1. body-centered cubic Na, at 2 gigapascals: DFT (PBEsol) electron-phonon coupling strength λ 0.112, electron mean free path at 300 K 70.05 nm [experimental value: Na (Im-3m) at ambient pressure: electron–phonon coupling constant = 0.16 (recommended thermodynamic lambda)]
2. L10 PtZn (space group P4/mmm): DFT (PBE) volume 15 Å³ per atom [experimental value: volume = 14.40 Å³/atom (diffraction)]
3. InBSb2 (space group P-4m2, #115): DFT (PBEsol) (remark: doubtful) electronic density of states near the Fermi level (within about 0.2 eV) 0.126 states/eV per atom
4. ordered AlAs0.5Sb0.5 (space group P-4m2, #115): DFT (PBEsol) (remark: doubtful) one-third of the trace of the high-frequency dielectric tensor 11.24, long-wavelength refractive index n∞ averaged over polarisation directions 3.352
5. α-Ti (space group P6_3/mmc, #194), -3.6% (0001) biaxial strain, out-of-plane dimension fixed: r2SCAN meta-GGA (remark: without LO-TO splitting) ω_max(Γ) 206 1/cm
6. gallium arsenide (GaAs), under biaxial strain of +2.4% in the (001) plane: Tersoff (force field) E_strain 10.27 meV/atom, average in-plane normal stress (+ tensile, − compressive) 2.928 GPa
7. AlB2N3 (space group I-4m2, #119), under biaxial strain of -1% in the (100) plane: DFT (PBEsol) (remark: doubtful) reciprocal of the direction-averaged inverse hole effective mass 0.801 m0
8. LiGa (space group Fd-3m): LDA (VWN) (remark: doubtful) electronic density of states near the Fermi level (within about 0.2 eV) 0.128 states/eV per atom
9. GaBNAs (space group P-6m2, #187), under biaxial strain of +1% in the (0001) plane: PBE+D3(BJ) volume 16 Å³ per atom
10. rock salt SrS (space group Fm-3m, #225), +2.4% [111] uniaxial strain: r2SCAN meta-GGA electron band mass 0.41 m0
11. L12 ZrIr3 (space group Pm-3m): DFT-LDA electronic density of states near the Fermi level (within about 0.2 eV) 0.663 states/eV per atom, Fermi-surface average of vF 5.348 10⁵ m/s
12. W-Ni compound W3Ni (space group Pm-3m, #221): revPBE electronic density of states near the Fermi level (within about 0.2 eV) 0.815 states/eV per atom, Fermi-surface average of vF 5.070 10⁵ m/s